At the LDA level, TaMoSe2Te2 (P3m1) shows an electronic DOS in a window of about ±0.2 eV centered on the Fermi energy of 0.523 states/eV per atom.
According to LDA, HfTiC2 (Cmmm) has a formation energy per atom of -0.11 eV atom⁻¹.
According to HSE06+D3(BJ), GaBNAs (P-6m2) (at a pressure of 0.5 GPa) has a theoretical band gap E_g of 0.36 eV.
At the r2SCAN level, ordered BaZr0.5Ti0.5O3 (P4/mmm) (+3% uniaxial strain parallel to [001]) (remark: doubtful) shows an average electron effective mass of 0.74 m_0.
At the PBEsol level, Cr2FeRuN (P4/mmm) (+1% (110) biaxial strain) shows an atomic volume of 10.5 Å^3/atom.
According to PBE, Fe4CoPtNi4 (Pm) (+3% (001) biaxial strain) has a largest Ni–ligand distance in the first coordination shell of 2.662 angstrom and a strain component in the direction normal to (001) of -1.933 %.
At the MACE-MPA-0 (machine-learned potential) level, CsNC (Amm2) shows a formation energy per atom of -0.35 eV atom⁻¹. In the lab, CsNC (Pm-3m) shows a formation enthalpy of -121 kJ/mol (298.15 K).
According to PBEsol, CdMnS2 (Cm) has a net spin moment of 1.25 μ_B/atom.
According to HSE06@PBE, Rb2N2O3Se2S (Pm) (+1.6% (001) biaxial strain) has a theoretical band gap E_g of 2.02 eV.
According to PET-OMat-S (machine-learned potential), ordered Cd0.75Zn0.25Se (Cmmm) has a min. optical phonon freq. at Γ (imag. as negative) of -66.59 cm^-1.
At the GFN1-xTB (tight binding) level, Ga2InAlP4 (P3m1) (P3m1 order with 40% unlike pairs) shows an atomic volume of 23.0 Å^3/atom.
At the GFN1-xTB (tight binding) level, CSi3 (P-4m2) (at a pressure of 9 GPa) (remark: without LO-TO splitting) shows a highest phonon wavenumber at q = 0 (without LO–TO splitting) of 570 cm^-1.
According to PBE0@PBE, NaLaHf2O6 (P4/mmm) has a theoretical lowest direct band-gap energy E_dir of 6.268 eV.
According to r2SCAN, SiGe (Pmma) (+0.5% biaxial strain in the (001) plane) has a theoretical band gap E_g of 0.56 eV. When Si0.5Ge0.5 (alloy, amorphous) is measured, the optical gap is 1.45 eV (film, hydrogenated a-Si,Ge:H, about 50 at.% Ge, glow discharge, Tauc plot).
At the rVV10 level, Cr2AsBr (P3m1) (at a pressure of 4 GPa) shows a net spin moment of 0.29 μ_B/atom.
At the PBEsol level, ordered Ge0.25Si0.75 (R3m) (+1.2% (0001) biaxial strain) shows an atomic volume of 21.2 Å^3/atom.
At the MACE-MPA-0 (machine-learned potential) level, NaIn2 (I4/mmm) (remark: without LO-TO splitting) shows a highest phonon wavenumber at q = 0 (without LO–TO splitting) of 132 cm^-1.
At the PBEsol level, an ultrathin sheet of ordered PbS0.5Se0.5 shows a theoretical lowest direct band-gap energy E_dir of 1.238 eV.
At the PBE level, CdHg5Se6 (Pm) shows an atomic volume of 30.5 Å^3/atom.
According to PBEsol, SrPbHfTiO6 (I-4) (+2% (100) biaxial strain) has an orientationally averaged effective hole mass (harmonic average) of 1.026 m_0, a strain energy of 8.150 meV/atom and an average in-plane stress (tensile positive) of 4.861 GPa.
According to PBEsol, InGaZnO4 (R3m) (-2.4% uniaxial strain parallel to [0001]) has a theoretical band gap E_g of 1.23 eV. Experiment gives unstrained InGaZnO4 (R-3m) a band gap of 3.27 eV (powder, optical gap).
At the r2SCAN level, CrP (F-43m) (remark: doubtful: it includes the strain energy of another functional's geometry) shows a structural energy difference relative to the Pnma form of 84.20 meV/atom.
According to LDA, ordered ZnS0.4Se0.2Te0.4 (I-4m2) has a min. optical phonon freq. at Γ (imag. as negative) of 39.56 cm^-1.
At the TPSS level, an ultrathin sheet of GeSb2Se2Te2 (biaxial in-plane strain ε = -0.75%) shows an orientationally averaged effective hole mass (harmonic average) of 0.368 m_0.